According to r²SCAN, monoclinic ZrNbCo$_{2}$ (space group P2$_{1}$/m) has a volume of 15.3 Å³/atom.

At the r²SCAN level, monoclinic K$_{3}$PuO$_{4}$(OH)$_{2}$·2H$_{2}$O (space group P2$_{1}$/c) shows a volume of 12.1 Å³/atom.

According to r²SCAN, tetragonal La$_{2}$PtCu$_{4}$Ga$_{3}$ (space group P$\bar{4}$m2) has a volume of 18.3 Å³/atom.

According to r²SCAN, orthorhombic LiTbO$_{2}$ (space group Pnma) has a volume of 12.6 Å³/atom.

At the r2SCAN+rVV10 level, orthorhombic Y$_{7}$BiP$_{5}$ (space group Cmcm) shows a volume of 24.6 Å³/atom.

According to r2SCAN+U+rVV10, KMnBrCl2 (space group P4/mmm) has a volume of 26.7 Å³/atom.

At the r2SCAN+rVV10 level, orthorhombic K$_{2}$SrMgSb$_{2}$ (space group Pmc2$_{1}$) shows a volume of 33.3 Å³/atom.

According to r²SCAN, tetragonal Ca$_{5}$Au$_{2}$Ge (space group I4/mcm) has a volume of 27.8 Å³/atom.

At the r²SCAN level, hexagonal BaAgZn (space group P$\bar{6}$m2) shows a volume of 29.0 Å³/atom.

According to r²SCAN, tetragonal Ca$_{2}$Pd$_{4}$Sn$_{3}$Ge (space group P$\bar{4}$m2) has a volume of 21.5 Å³/atom.

At the r²SCAN level, monoclinic Zr$_{2}$Ti$_{4}$In$_{3}$N$_{3}$ (space group C2/c) shows a volume of 15.3 Å³/atom.

According to r²SCAN, tetragonal Na$_{3}$CmF$_{8}$ (space group I4/mmm) has a volume of 13.0 Å³/atom.

At the r2SCAN+rVV10 level, orthorhombic C$_{5}$H$_{4}$ClNO (space group Fdd2) shows a volume of 10.9 Å³/atom. When it is measured, the volume is 11.32 Å³/atom (100 K, diffraction).

At the r2SCAN+rVV10 level, monoclinic Ba$_{5}$CaTe$_{6}$ (space group C2/m) shows a volume of 41.3 Å³/atom.

According to r²SCAN, trigonal K$_{3}$Li$_{2}$HgF$_{9}$ (space group P$\bar{3}$m1) has a volume of 13.9 Å³/atom.

At the r²SCAN level, rhombohedral CaPdF$_{6}$ (space group R$\bar{3}$m) shows a volume of 12.2 Å³/atom. Experiment gives CaPdF6 (R-3) a volume of 14.18 Å³/atom (diffraction).